First-principles data

Ta(110) with Cr in a quarter of its top layer | DFT (PBEsol) (remark: the added element's arrangement is assumed) | workfunction: 4.66 eV
cubic Cu (space group No. 225), (7 -1 1)-oriented surface, unreconstructed (100) vicinal | DFT (PBEsol) (remark: not checked against measurements) | workfunction: 4.57 eV
PtSi (space group Pnma), (102) surface, outer planes as cut: Pt/Si/Pt/Pt at depths of 0.0/0.1/0.7/1.3 Å, axes: 5.7 × 3.6 × 6.0 Å | optB88-vdW//rev-vdW-DF2 (remark: not checked against measurements) | workfunction: 4.88 eV; vs experiment: PtSi (Pnma): work function = 5.4 eV (300 K)
CoSi2, (110) surface, fluorite structure, unreconstructed, terrace ending in a whole Si-Co-Si layer, vicinal to (111), lowest-energy edge termination in PBEsol at midway chemical potentials, whose least coordinated atom is Co with 6 neighbours, stoichiometric | RPBE on rescaled PBEsol geometries (remark: not checked against measurements) | workfunction: 4.78 eV
W(110) | DFT (PBEsol) | workfunction: 4.91 eV
orthorhombic Rh2Si (space group No. 62), (102)-oriented surface, outer planes as cut: Rh/Si/Si2/Si at depths of 0.0/0.2/0.4/0.6 Å, axes: 5.5 × 3.9 × 7.4 Å | RPBE//rev-vdW-DF2 (remark: not checked against measurements) | workfunction: 4.70 eV
CoSi (space group P213), (110) surface, outer planes as cut: Co/Co/CoSi/Si at depths of 0.0/0.2/0.9/1.5 Å | optB88-vdW//rev-vdW-DF2 (remark: not checked against measurements) | workfunction: 4.74 eV; vs experiment: CoSi (P213): work function = 4.87 eV (polycrystal)
cubic Rh (space group No. 225), (132)-oriented surface, unreconstructed (111) vicinal | DFT (PBEsol) (remark: not checked against measurements) | workfunction: 4.81 eV; vs experiment: Rh (fcc, Fm-3m): work function = 4.68 eV (thermal work function)
ScSi (space group Cmcm), (201) surface, axes: 4.0 × 9.9 × 3.7 Å | optB88-vdW//rev-vdW-DF2 (remark: not checked against measurements) | workfunction: 3.86 eV
Ta/Mo(110) surface alloy with 0.25 ML Ta in the top layer | RPBE (remark: the added element's arrangement is assumed) | workfunction: 4.47 eV
orthorhombic RhSi (space group No. 62), (110)-oriented surface, outer planes as cut: Rh2/Si/Si/Rh2 at depths of 0.0/0.5/0.9/1.4 Å, axes: 5.6 × 3.1 × 6.4 Å | RPBE//rev-vdW-DF2 (remark: not checked against measurements) | workfunction: 4.31 eV
tetragonal Al3Ta (space group No. 139), (101)-oriented surface, outer planes as cut: Al/Al/Ta/Al at depths of 0.0/0.9/1.8/2.6 Å, axes: 3.8 × 3.8 × 8.6 Å | RPBE//rev-vdW-DF2 (remark: not checked against measurements) | workfunction: 3.75 eV; vs experiment: Al3Ta (phase not stated): work function = 3 eV (1500 K, approximate)
tetragonal Mo5Si3 (space group No. 140), (101)-oriented surface, outer planes as cut: Mo/MoSi/Mo/Si at depths of 0.0/0.1/0.2/0.5 Å, axes: 9.7 × 9.7 × 4.9 Å | RPBE//rev-vdW-DF2 (remark: not checked against measurements) | workfunction: 3.97 eV
Ni2Si (space group Pnma), (101) surface, outer planes as cut: Ni/Si/Si/Ni at depths of 0.0/0.3/1.1/1.3 Å, axes: 5.0 × 3.7 × 7.0 Å | rev-vdW-DF2 (remark: not checked against measurements) | workfunction: 4.65 eV; vs experiment: Ni2Si (Pnma): work function = 4.94 eV
Al3Sc, (243) surface, L12 structure, unreconstructed, vicinal to (111), second lowest-energy edge termination in PBEsol at midway chemical potentials, whose least coordinated atom is Al with 6 neighbours, with 0.33 fewer Sc atoms per period than the crystal and its terraces would have | DFT (PBEsol) (remark: not checked against measurements) | workfunction: 4.36 eV
hexagonal NbSi2 (space group No. 181), (11-20)-oriented surface, outer planes as cut: Si2/Nb2Si2/NbSi2/Si2 at depths of 0.0/0.1/1.3/2.4 Å | optB88-vdW//rev-vdW-DF2 (remark: not checked against measurements) | workfunction: 4.37 eV; vs experiment: NbSi2 (P6222): work function = 4.2 eV
Ti/Ru(0001) surface alloy with 0.25 ML Ti in the top layer | DFT (PBEsol) (remark: the added element's arrangement is assumed) | workfunction: 4.88 eV
NiSi (space group Pnma), (111) surface, outer planes as cut: Si/Si/Ni/Si at depths of 0.0/0.1/0.2/0.4 Å, axes: 5.2 × 3.4 × 5.6 Å | optB88-vdW//rev-vdW-DF2 (remark: not checked against measurements) | workfunction: 4.98 eV; vs experiment: NiSi (Pnma): work function = 4.84 eV (approximate value)
cubic AlMo3 (space group No. 223), (100)-oriented surface, outer planes as cut: AlMo2/Mo/AlMo2/Mo at depths of 0.0/1.2/2.5/3.7 Å | optB88-vdW//rev-vdW-DF2 (remark: not checked against measurements) | workfunction: 4.82 eV
trigonal Al3Ni2 (space group No. 164), (10-10)-oriented surface, outer planes as cut: AlNi/AlNi/Al/AlNi at depths of 0.0/1.2/2.3/3.5 Å, axes: 4.0 × 4.0 × 4.9 Å | rev-vdW-DF2 (remark: not checked against measurements) | workfunction: 4.53 eV
orthorhombic Si2Zr (space group No. 63), (111)-oriented surface, outer planes as cut: Zr/Si/Si2/Si at depths of 0.0/0.1/0.9/1.7 Å, axes: 3.7 × 14.8 × 3.7 Å | rev-vdW-DF2 (remark: not checked against measurements) | workfunction: 4.17 eV; vs experiment: Si2Zr (Cmcm): work function = 3.8 eV (298 K)
tetragonal Al3Ti (space group No. 139), (001)-oriented surface, outer planes as cut: Al2/AlTi/Al2/AlTi at depths of 0.0/2.2/4.3/6.5 Å, axes: 3.8 × 3.8 × 8.6 Å | r²SCAN+rVV10//rev-vdW-DF2 (remark: not checked against measurements) | workfunction: 4.29 eV
MoSi2, (1 1 -1)-oriented surface, C11b structure, unreconstructed, vicinal to (110), lowest-energy edge termination in PBEsol at midway chemical potentials, whose least coordinated atom is Si with 5 neighbours, with 1 more Si atom per period than the crystal and its terraces would have | DFT (PBEsol) (remark: not checked against measurements) | workfunction: 4.39 eV
orthorhombic SiTi (space group No. 62), (100)-oriented surface, outer planes as cut: Ti/Si/Si/Ti at depths of 0.0/0.9/1.4/2.3 Å, axes: 6.5 × 3.6 × 5.0 Å | optB88-vdW//rev-vdW-DF2 (remark: not checked against measurements) | workfunction: 3.29 eV
Co (space group P63/mmc), cleavage through a sheet of interstitial H in the (0001) plane, 38.25 H per nm² or 2 per primitive cell of the plane, neutral cell, cut between atomic planes 1.98 Å apart, with H on the relaxed surface after cleaving | DFT (PBEsol) | workfunction (of the face with H): 4.92 eV
orthorhombic IrSi (space group No. 62), (102)-oriented surface, outer planes as cut: Ir/Si/Si/Ir at depths of 0.0/0.1/0.4/0.5 Å, axes: 5.6 × 3.3 × 6.3 Å | optB88-vdW//rev-vdW-DF2 (remark: not checked against measurements) | workfunction: 5.14 eV; vs experiment: IrSi (Pnma): work function = 5.08 eV (photoemission in UHV)
NiSi2, (553) surface, fluorite structure, unreconstructed, terrace ending in a whole Si-Ni-Si layer, vicinal to (111), second lowest-energy edge termination in PBEsol at midway chemical potentials, whose least coordinated atom is Ni with 4 neighbours, with 1 fewer Si atom per period than the crystal and its terraces would have | LDA on rescaled PBEsol geometries (remark: not checked against measurements) | workfunction: 4.85 eV
orthorhombic Si2Ti (space group No. 70), (011)-oriented surface, C54 structure, axes b < a < c, 16.7 Å slab, relaxed in the 1×1 cell, cut between atomic planes 2.08 Å apart, with Ti and Si outermost on both sides | r2SCAN meta-GGA (remark: r2SCAN probably overstates the clean faces' magnetism) | workfunction: 4.25 eV; vs experiment: Si2Ti (Fddd): work function = 3.95 eV
cubic Al (space group No. 225), decohesion at a (111) layer of tellurium atoms substituting for aluminum, tellurium sheet concentration 3.63/nm², equivalent to 1 in every 4 primitive planar cells, neutral supercell, split at an interlayer distance of 2.30 Å and then relaxed, Te on the exposed face | r2SCAN meta-GGA | workfunction (of the face with Te): 4.49 eV
cubic AlRu (space group No. 221), (201)-oriented surface, unreconstructed, vicinal to Al-ended (100), second lowest-energy edge termination in PBEsol at midway chemical potentials, whose least coordinated atom is Al with 8 neighbours, with 0.5 fewer Al atoms per period than the crystal and its terraces would have | RPBE on rescaled PBEsol geometries (remark: not checked against measurements) | workfunction: 4.16 eV
TiN (space group Fm-3m), (331) surface, unreconstructed, vicinal to N-ended (111), lowest-energy edge termination in PBEsol at midway chemical potentials, whose least coordinated atom is N with 3 neighbours, with 0.67 fewer N atoms per period than the crystal and its terraces would have | DFT (PBEsol) (remark: not checked against measurements) | workfunction: 4.24 eV; vs experiment: TiN (Fm-3m): work function = 3.74 eV
cubic Mo3Si (space group No. 223), (211)-oriented surface, outer planes as cut: Mo2/Mo2/Mo2Si2/Mo2 at depths of 0.0/1.0/1.5/2.0 Å | RPBE//rev-vdW-DF2 (remark: not checked against measurements) | workfunction: 3.58 eV